DFT results

Formula  Symmetry  Theory  AFQMC atomic volume [Å³ per atom]  Auxiliary-field quantum Monte Carlo correction to the volume [%]  AFQMC bulk modulus [GPa]  observed
ordered ZnGe0.5Si0.5As2  I-4  AFQMC on the volume (with the RPA's size correction)  22.00  0.0  74  -
chalcopyrite GaAgTe2  -  AFQMC on the volume (with the RPA's size correction)  30.16  -1.8  48  volume 29.51 Å³/atom (diffraction), bulk modulus 41.21 GPa (powder)